DFT results

When β-Li₃N is calculated with GGA-PBEsol, the compression modulus is 69 GPa.
When Ga₂InN₃ (P3m1, #156) is calculated with TPSS (remark: doubtful: the gap is so narrow that the bands may be inverted), the electron effective mass m* is 0.05 m_0.
We ran PET-OMAD-S (machine-learned potential) on ordered Na₀.₅Li₀.₅Br (P4/mmm, #123) and found that its atomic volume is 23 Å3/atom.
When BaMgS₂ (P4/mmm, #123) is calculated with r²SCAN, the calculated bandgap is 1.5 eV.
We ran r2SCAN+D4 on AsBO₄ (I4̄, #82) (on the lattice of BPO4) and found that its calculated bandgap is 5.1 eV.
We ran GGA-PBEsol on LuRbS₂ (R3̄m, #166) (on the lattice of KLuS2) and found that its calculated bandgap is 2.0 eV. When LuRbS2 (R-3m) is measured, the optical gap is 4.0 eV (at room temperature, from photoluminescence excitation spectra, on an Eu-doped single crystal).
When 3C-CSi (F4̄3m, #216) (-1.2% biaxial strain in the (001) plane) is calculated with GW (G₀W₀@PBE), the calculated minimum direct energy gap is 5.621 eV. Experiment gives unstrained CSi (3C, F-43m) a smallest direct gap of 6.0 eV (298 K).
We ran GFN1-xTB (tight binding) on CuAu-ordered Al₀.₅Ga₀.₅As and found that its atomic volume is 23 Å3/atom.
We ran GGA-PBEsol on PbSn₂ (Fm3̄m, #225) and found that its density ρ is 7.515 g/cm3, its average nearest-neighbor distance is 3.172 Å, its unit cell dimension a is 7.325 Å and its Pb-site bond length averaged over the 8 nearest neighbours is 3.172 Å.
We ran WC on ordered In₀.₂₅Al₀.₇₅Sb (P4̄3m, #215) and found that its calculated bandgap is 0.9 eV.
When cubic ILi is calculated with GGA-PBEsol, the calculated minimum direct energy gap is 4.360 eV. Measurements on it find a band gap of 6.0 eV.
When Ag (Fm3̄m, #225) is calculated with r²SCAN, the intrinsic resistivity at 300 K is 2 μΩ·cm. Experimentally, it has a resistivity of 1.63 μΩ cm (fcc).
When wurtzite BP (+3% uniaxial strain along [0001]) is calculated with RPBE, the atomic volume is 12 Å3/atom. As measured, unstrained BP (F-43m) has a volume of 11.68 Å³/atom (diffraction).
When Li2AlZn (F-43m) (1 + 1 superlattice) is calculated with r²SCAN, the electron-phonon coupling constant λ is 0.319 and the electronic mean free path ℓ at room temperature is 17.96 nm.
We ran PBE0@PBE on BGaP₂ (P4̄m2, #115) and found that its calculated bandgap is 1.7 eV.
We ran PET-MAD-S 1.6 (machine-learned potential) on AsB₃N₂ (I4̄m2, #119) (-1.6% biaxial strain in the (001) plane) and found that its atomic volume is 8 Å3/atom.